DFT results

Task: estimate the r²SCAN result for the (213) surface of Li5SbSe (I41md).
Answer: γ_surf 0.4 J m-2

Task: estimate the r²SCAN+U result for BaCoPtO4 (Pmc21).
Answer: calculated band gap Eg 1.4 eV

Q: What does r²SCAN give for Sr2Fe5Pt12 (R-3m)?
A: The highest magnetic moment on any atom is 3.30 μB, the μ_0M_s is 0.71 T, the abs(P(EF)) is 58 % and the E(lowest non-FM order) − E(FM) is 27 meV per magnetic atom.

Task: estimate the r²SCAN result for the zirconium indium boride Zr2InB2 (P-6m2, hexagonal).
Answer: shear strain at peak stress 10 % and ideal shear strength on the (001) plane along the a axis 5.8 GPa

Task: estimate the r²SCAN result for the zinc ruthenium oxide ZnRu2O5 (Pmn2_1, orthorhombic).
Answer: cell volume per atom 11 A^3/atom

Task: estimate the r²SCAN result for the V-Cr-Al compound VCr3Al2 (P-3m1, trigonal).
Answer: magnetic moment per atom 1.1 μ_B/atom

Q: What does r²SCAN give for the (111) surface of sodium lithium mercury oxide NaLiHgO2 (Cccm, orthorhombic)?
A: The IP is 4.8 eV.

Task: estimate the r²SCAN result for Sc5MgSi (P2/m).
Answer: cell volume per atom 23 A^3/atom

Q: What does r²SCAN+rVV10 give for the cadmium zinc tin antimonide CdZnSn2Sb4 (I-42m, tetragonal)?
A: The calculated band gap Eg is 0.0 eV.

Q: What does r²SCAN give for the scandium magnesium silicide Sc3MgSi (Cmce, orthorhombic)?
A: The cell volume per atom is 22 A^3/atom.

Q: What does r²SCAN+rVV10 give for the (211) surface of copper magnesium aluminum telluride CuMg2AlTe4 (I-42m, tetragonal)?
A: The γ_surf is 0.6 J m-2.

Q: What does r²SCAN give for CaCoSiH (P4/nmm)?
A: The bulk modulus is 71 GPa.

Task: estimate the r²SCAN result for the Fe-Ni-Pt compound Fe8NiPt7 (P4/mmm, tetragonal).
Answer: μ0H_a (r2SCAN, self-consistent) 14.6 T, self-consistent r2SCAN magnetic hardness parameter 2.18, theoretical limit of the maximum energy product (self-consistent r2SCAN) 466 kJ/m³ and magnetisation μ_0M computed with the r²SCAN functional 1.53 T

Q: What does r²SCAN give for the (011) surface of Rb2Au3In (Pmma)?
A: The γ_surf is 0.5 J m-2.

Task: estimate the r²SCAN result for the strontium yttrium oxide SrYO2 (Pca2_1, orthorhombic).
Answer: ρ_calc 4.11 g cm⁻³, energy relative to competing phases 83 meV per atom, E_coh per atom 5.99 eV/atom and Fermi-level density of states 0.14 per eV per atom

Q: What does r²SCAN give for ZnPtO2 (P3m1)?
A: The formation energy from the elements is -1.0 eV/atom.

Task: estimate the PBEsol+DMFT at 600 K with a fixed double counting, paramagnetic result for NbMoMnB2 (P4/mbm) (double counting: fixed, kelvin: 600).
Answer: DMFT spectral gap in the paramagnetic state 0.0 eV, long-time local moment from DMFT 1.80 μB and instantaneous local moment from dynamical mean-field theory 2.53 μB

Q: What does HSE give for LiTh3SbO5 (P4/nmm, tetragonal)?
A: The calculated band gap Eg is 1.0 eV.

Q: What does r²SCAN give for the zirconium oxide Zr5O3 (Pmc2_1, orthorhombic)?
A: The ρ_calc is 6.76 g cm⁻³, the energy relative to competing phases is 30 meV per atom, the E_coh per atom is 6.81 eV/atom and the Fermi-level density of states is 0.29 per eV per atom.

Task: estimate the r²SCAN+U result for the copper cobalt scandium oxide CuCoSc2O5 (P3m1, trigonal).
Answer: calculated minimum direct band gap 0.52 eV

Task: estimate the r²SCAN+rVV10 result for Si2Te (Cmcm, orthorhombic).
Answer: cell volume per atom 26 A^3/atom

Task: estimate the HSE result for SrB4O7 (Pmn2_1, orthorhombic).
Answer: calculated band gap Eg 9.2 eV
In the lab, it shows an optical gap of 10.33 eV (orthorhombic Pmn21, optical absorption edge).

Q: What does SCAN give for Sc2(CN2)3 (R-3c, rhombohedral)?
A: The magnetic moment per atom is 0.0 μ_B/atom.

Task: estimate the r²SCAN+U+rVV10 result for the bismuth vanadium oxide BiV3O6 (P6_3/mcm, hexagonal).
Answer: calculated band gap Eg 0.3 eV

Task: estimate the r²SCAN+rVV10 result for Mg2SnPBr3 (P-3m1, trigonal).
Answer: ρ_calc 4.15 g cm⁻³, energy relative to competing phases 22 meV per atom, E_coh per atom 3.35 eV/atom and Fermi-level density of states 0.10 per eV per atom

Task: estimate the r²SCAN result for the Mn-In compound Mn2In (I4/mmm, tetragonal).
Answer: highest magnetic moment on any atom 3.87 μB, μ_0M_s 0.00 T, abs(P(EF)) 0.00 % and E(lowest non-FM order) − E(FM) -39.1 meV per magnetic atom

Q: What does the RPA on the volume (on r²SCAN's orbitals) give for Al3O4(OH) (C2, monoclinic)?
A: The RPA equilibrium volume is 7.94 A^3/atom.

Q: What does r²SCAN give for the Ir-Zn-Sn compound Ir2Zn3Sn5 (P3, trigonal)?
A: The formation energy from the elements is -0.2 eV/atom.

Q: What does r²SCAN give for the scandium indium nitride Sc3In2N5 (Cmmm, orthorhombic)?
A: The formation energy from the elements is -1.2 eV/atom.

Task: estimate the r²SCAN result for BaAg3P (P3).
Answer: cell volume per atom 23 A^3/atom

Q: What does r²SCAN+rVV10 give for the Ta-Al-Bi compound Ta3Al3Bi4 (P6/mmm, hexagonal)?
A: The ρ_calc is 9.58 g cm⁻³, the E_coh per atom is 4.37 eV/atom and the Fermi-level density of states is 0.28 per eV per atom.

Q: What does r²SCAN+rVV10 give for the Co-Rh-Bi compound CoRhBi (F-43m, cubic)?
A: The shear modulus of elasticity is 21 GPa and the E is 59 GPa.